Rb2Na3LiH6 (C2, No. 5) | DFT-r2SCAN | mean atomic volume 17.1 Å³ per atom
Rb2K3LiO2Te (Pmm2, No. 25) | RS-DDH | calculated Eg 3.18 eV
ordered Cd0.5Zn0.5S (R3m, No. 160) | HISS | mean atomic volume 22.2 Å³ per atom
W2V2CN3 (Pm, No. 6) | DFT-r2SCAN | ΔEf -0.54 eV per atom
SiS2 (Pna21, No. 33), (001) in-plane biaxial strain of +0.75% | PET-OMAD-S (machine-learned potential) | lowest zone-centre optic mode frequency (negative when imaginary) 83.46 cm⁻¹
Mg5ZnO6 (P-4m2) | r²SCAN+D3(BJ) | ΔEf -2.58 eV per atom
MoIr3 (Pm-3m, No. 221) | TPSS | calculated Eg 0.00 eV
WAg2Cu (I4/mmm, No. 139) | PET-OMat-S (machine-learned potential) (remark: without LO-TO splitting) | highest optical phonon frequency at Γ 192 cm⁻¹
ZnGe3O4 (Pmm2, No. 25) | DFT-r2SCAN | reciprocal of the direction-averaged inverse hole effective mass 0.661 m₀
Cs2SiGeH6 (Pm), on the lattice of Rb2SiGeH6 | mBJ | calculated Eg (direct) 2.921 eV
HfS (I41md), -3% biaxial strain in the (001) plane, other dimensions held | BEEF-vdW | calculated Eg 0.00 eV
BaCu2B2 (I4/mmm) | DFT-PBEsol | lowest zone-centre optic mode frequency (negative when imaginary) 90.57 cm⁻¹ | phonon-limited in-plane resistivity ρab at 300 K 13.84 μΩ cm | ρph(300 K) along c 24.35 μΩ cm | electron-phonon coupling parameter 0.397 | electron mean free path λ (300 K) 7.790 nm
TaVNi6 (Cmmm, No. 65), uniaxial [100] strain of +1% | DFT-r2SCAN | mean atomic volume 11.5 Å³ per atom
ScAgZnAl (F-43m, No. 216), (001) in-plane biaxial strain of +3%, no out-of-plane cell relaxation | DFT-r2SCAN (remark: doubtful: the average over energy may be far from the value at the Fermi level itself, and can even change the other way) | density of electronic states g(E) within roughly 0.2 eV on either side of the Fermi level 0.302 states/eV per atom
BeHg2Zn2Te5 (R3m, No. 160) | r²SCAN+D3(BJ)-ATM | calculated Eg (direct) 0.709 eV
KTl3Br4 (Pm-3m, No. 221) | PET-OMAD-S (machine-learned potential) | GH 7.20 GPa | E_Hill 19.33 GPa | Γ-point frequency of the computational cell's topmost phonon branch 113.1 cm⁻¹ | formation energy referenced to the Fm-3m phases of KBr and TlBr -3.486 meV/atom | Hill-averaged Poisson ratio 0.342
FrRbK2OI2 (I4mm) | r²SCAN+D3(BJ) | total (electronic + ionic) dielectric constant 6.3
SrPdSi3 (I4mm, No. 107) | DFT-r2SCAN | ΔEf -0.53 eV per atom
Al2Se3 (R-3c) | PET-OMat-S (machine-learned potential) | lowest zone-centre optic mode frequency (negative when imaginary) 105.1 cm⁻¹
ordered Cs2S0.5Se0.5 (R-3m, No. 166) | HLE17 | average electron effective mass 0.41 m₀
KAsF6 (R-3, No. 148) | DD-r²SCANH+SOC | calculated Eg (direct) 12.63 eV
MgBi2F8 (C2/m, No. 12) | DFT-r2SCAN | lowest zone-centre optic mode frequency (negative when imaginary) 83.14 cm⁻¹
γ′-Ni3Al (Pm-3m, No. 221), (001) in-plane biaxial strain of +0.8% | DFT-HSE06 (remark: without LO-TO splitting) | highest optical phonon frequency at Γ 332 cm⁻¹
KLiO (Cmce) | GW (G0W0 from PBEsol) | calculated Eg 4.60 eV
TiO (P-6m2, No. 187) | DFT-HSE06 | mean atomic volume 9.5 Å³ per atom [observed: TiO (Fm-3m): volume = 9.11 Å³/atom (diffraction)]
Ta2NbWCu2 (Cmmm) | optPBE-vdW | mean atomic volume 16.0 Å³ per atom
PdCuP2 (P-3m1) | DFT-PBEsol | calculated Eg 0.00 eV
TaIrGe (F-43m, No. 216) | MN12-L | average electron effective mass 0.28 m₀
Te4AsP3Se2 (Cm, No. 8) | r²SCAN+D3(BJ) | average electron effective mass 0.15 m₀
Bi2WO6 (Aea2, No. 41), ε = -2.25% along [010], all other strain components zero | evGW0@r²SCAN | calculated Eg (direct) 3.609 eV
Ba4TeSe3 (R-3m) | DFT-r2SCAN | lowest zone-centre optic mode frequency (negative when imaginary) 46.29 cm⁻¹ | ⟨ε∞⟩ 4.930 | static refractive index n(0) averaged over directions 2.220 | optical birefringence (extraordinary minus ordinary) -0.005
YRh2B2C (I4/mmm, No. 139) | DFT-HSE06 | density of electronic states g(E) within roughly 0.2 eV on either side of the Fermi level 0.219 states/eV per atom